Simulation summary

| crystal | symmetry | case | measured | method | calculated band-gap energy [eV] |
|---|---|---|---|---|---|
| LiBa2CuAs2 (lithium barium copper arsenide) | P-6m2, No. 187 | - | - | HSE06 hybrid DFT | 1.07 |
| Cl1 H6 I1 O2 | R3m, No. 160 | biaxial ε∥ = -1%, (0001) plane | - | HSE12s | 5.64 |
| CuAuHgSiSe4 | I-4 | - | - | HSE06 hybrid DFT | 0.58 |
| Al2 S2 Se1 | I41md, No. 109 | - | - | HSE06 hybrid DFT | 3.86 |
| CsYCdSe3 (cesium yttrium cadmium selenide) | Cmcm, No. 63 | - | optical gap = 2.54 eV (for light along the 11.1 Å axis, at an unstated temperature, by optical absorption, on a single crystal) | r2SCAN meta-GGA | 2.70 |
| Bi1 S1 Te1 | C2/m, No. 12 | - | - | DFT (PBEsol) | 0.00 |
| Ta-Pd compound TaPd | P4/nmm, No. 129 | +1.6% axial strain along [100] at fixed cross-section | - | r2SCAN meta-GGA | 0.00 |
| MgGeP2O8 | C2/m | - | - | DFT-LDA | 3.49 |
| InAsO4 | I-4 | on the lattice of InPO4 | - | revTPSS | 3.25 |
| zinc-blende MgSe | F-43m | +2.4% biaxial strain in the (111) plane, other dimensions held | unstrained MgSe (zinc blende, F-43m): band gap = 4.05 eV (300 K) | DD-RSH-CAM | 3.96 |
| PtZnGe4N4 | P42/mcm | - | - | N12-SX | 2.50 |
| W2InGaO8 (tungsten indium gallium oxide) | Imm2, No. 44 | under 6 GPa | - | AM05 | 0.00 |
| MgLaPd2Ge2 | P-3m1 | - | - | HSE06 hybrid DFT | 0.00 |
| K2ZrWO6 (potassium zirconium tungsten oxide) | Fm-3m, No. 225 | - | - | r²SCAN50 | 6.52 |
| Al5 Ga2 P4 Sb3 | R3m, No. 160 | - | - | HSE06 hybrid DFT | 0.51 |
| Rb2TeBr4I2 | C2/m | - | - | evGW0@r²SCAN | 3.13 |
| dehydroxylated pyrophyllite (Al2Si4O11) | - | - | - | r²SCAN+D3(BJ) | 4.97 |
| Cl5 O1 Rb2 W1 | I4mm, No. 107 | under uniaxial strain of -0.75% in the [001] direction | - | BLYP | 0.00 |
| BeAg2SnS4 (beryllium silver tin sulfide) | I-42m, No. 121 | - | - | MS1 | 0.70 |
| Sc-Ru-Pt compound Sc2RuPt | P4/mmm, No. 123 | biaxial ε∥ = +1%, (100) plane | - | DFT (PBEsol) | 0.00 |
| magnesium silicide (Mg2Si) | Fm-3m, No. 225 | +2.4% axial strain along [001] at fixed cross-section | unstrained Mg2Si (cubic, Fm-3m): band gap = 0.77 eV | r²SCANh | 0.73 |
| Cl2 I1 Na1 | C2/c, No. 15 | biaxially strained by +2% in the (001) plane, cell otherwise fixed | - | r2SCAN meta-GGA | 1.87 |
| Ta-Ru compound Ta2Ru3 | I4/mmm, No. 139 | - | - | HSE06 hybrid DFT | 0.00 |
| Ni-Ag-In compound Ni2AgIn | P4/mmm, No. 123 | - | - | PBEsol+DMFT | 0.00 |